Simulation summary

Formula  Space group  experimental value  Method  Remark  Result
A15 Cr₃Ga  -  a = 4.645 Å (Cr3Si type)  vdW-DF2  -  a 4.679 Å
GdAgGe  P6̄2m, #189  a = 7.17, c = 4.241 Å (hexagonal ZrNiAl-type, single crystal, 300 K, powder XRD)  revPBE+D3  -  a 7.061 Å; c-axis lattice parameter 4.198 Å
yellow-phase cesium tin iodide  -  a = 10.35, b = 4.763, c = 17.684 Å (300 K, diffraction, on the paper's own axes)  HSE06+D3  -  a 10.258 Å; b-axis length 4.646 Å; c-axis lattice parameter 17.502 Å
K₃CdB₅O₁₀  P2₁/c, #14  -  HSE06  it relaxed far from the starting structure  a 7.687 Å; b-axis length 19.475 Å; c-axis lattice parameter 8.478 Å; β angle 119.27 degrees
LuCoC2  Amm2  a = 3.423, b = 4.489, c = 5.992 Å (orthorhombic CeNiC2-type, 298 K, Amm2 setting, single crystal XRD, on the paper's own axes)  PBE  -  a 3.454 Å; b-axis length 4.476 Å; c-axis lattice parameter 5.937 Å
yttrium nickel borocarbide  I4/mmm, #139  a = 3.529, c = 10.538 Å (300 K)  MS2  -  a 3.503 Å; c-axis lattice parameter 10.460 Å
zirconium tin carbide MAX phase  P6₃/mmc, #194  a = 3.358, c = 14.57 Å (211 MAX phase)  optB86b-vdW  -  a 3.365 Å; c-axis lattice parameter 14.578 Å
SrSn₂Se₄  Fdd2, #43  a = 21.892, b = 21.893, c = 13.547 Å (293 K, diffraction, on the paper's own axes)  MS2  it relaxed far from the starting structure  a 21.160 Å; b-axis length 21.311 Å; c-axis lattice parameter 15.006 Å
Tl6SI4  P4/mnc  a = 9.176, c = 9.588 Å (293 K, diffraction)  BLYP  it relaxed far from the starting structure  a 10.355 Å; c-axis lattice parameter 10.360 Å
theta-CuAl2  I4/mcm  a = 6.05 Å (C16)  PBE+D3  -  a 5.966 Å; c-axis lattice parameter 4.809 Å
scheelite-type lead tungstate  I4₁/a, #88  a = 5.456, c = 11.992 Å (1 K, diffraction)  HSE06+D3  D3 may have made this false  a 5.444 Å; c-axis lattice parameter 11.921 Å
AlB2-type MnB2  P6/mmm  a = 3.009, c = 3.037 Å (hexagonal)  MS2  -  a 2.978 Å; c-axis lattice parameter 3.010 Å